First-principles data

[DFT (LDA)] Mo2S3Se (P3m1): volume per atom = 17.6 Å³/atom
[DFT (PBE)] Ti2Nb4C3 (P-3m1): volume per atom = 13.9 Å³/atom
[RPBE] CoCu (P-6m2): volume per atom = 11.9 Å³/atom
[DFT (PBE)] Co4CdMgO8 (F-43m, No. 216), +0.75% equibiaxial strain in (110): volume per atom = 10.3 Å³/atom
[PBE+D3(BJ)] AlB2As3 (P-6m2): volume per atom = 17.5 Å³/atom
[PET-OMat-S (machine-learned potential)] V3MnLi2O8 (R3m, No. 160), under uniaxial strain of -1% in the [0001] direction: volume per atom = 10.8 Å³/atom
[MS2] SnMgN2 (P3m1, No. 156), at 12 GPa: volume per atom = 12.9 Å³/atom
[MACE-MPA-0 (machine-learned potential)] WMoSi4 (C2/m), +2.25% biaxial strain in the (001) plane: volume per atom = 14.0 Å³/atom
[PET-OMAD-S+D3(BJ) (machine-learned potential)] SnKSb (P6_3mc, No. 186): volume per atom = 33.4 Å³/atom [observed: volume 35.89 Å³/atom (diffraction)]
[EAM (force field)] NiFe4 (Fmmm, No. 69), +2% equibiaxial strain in (001): volume per atom = 11.8 Å³/atom
[vdW-DF2] ZrCdO3 (R3c, No. 161): volume per atom = 14.1 Å³/atom
[rigid-ion Morse (force field)] Mg3MnZn2O6 (P3m1), P3m1 order with 25% unlike pairs (remark: not the ground state): volume per atom = 12.2 Å³/atom